{"compound": "In₃GaAl₂Sb₆", "space_group": "P2, no. 3", "system": "thallium at the indium position (Tl(In)) (site 1 of 2), 1 in 6", "method": "DFT (PBEsol)", "ΔE_sub [eV]": 0.6}
{"compound": "Y3Zn11", "space_group": "C2/m", "method": "r2SCAN meta-GGA", "DOS within ~0.4 eV of EF [states/eV per atom]": 0.433}
{"compound": "CaCoOS", "space_group": "Cmc2₁, no. 36", "experiment": "CaCoOS (P63mc): ordered moment = 2.72 μB (for Co, 8 K, neutron powder diffraction)", "method": "DFT (PBEsol)", "maximum site-projected spin moment [μB]": 1.812}
{"compound": "MgZn₃S₃Te", "space_group": "P3m1, no. 156", "system": "neutral tellurium vacancy (V(Te)) (next to 4 Zn), 48-atom cell, from the pure elements", "method": "r2SCAN meta-GGA", "defect formation energy [eV]": 2.3}
{"compound": "Mg6In2Ga", "space_group": "P-62m", "system": "(10-10) surface, 20.8 Å film", "method": "HSE06 hybrid DFT", "remark": "doubtful: it includes the strain energy of another functional's geometry", "γ_surf [J/m²]": 0.7}
{"compound": "AsP3", "space_group": "R3", "system": "Si substituting for As, 1 in 18", "method": "TM", "remark": "doubtful: it includes the strain energy of another functional's geometry", "ΔE_sub [eV]": 0.7}
{"compound": "Ti3Co2", "space_group": "P4/mmm", "system": "Ir substituting for Co (13-fold site), 1 in 16", "method": "r2SCAN meta-GGA", "remark": "doubtful", "ΔE_sub [eV]": -1.4}
{"compound": "anti-ThCr2Si2-type La₂BiO₂", "method": "r2SCAN meta-GGA", "DOS within ~0.4 eV of EF [states/eV per atom]": 0.151}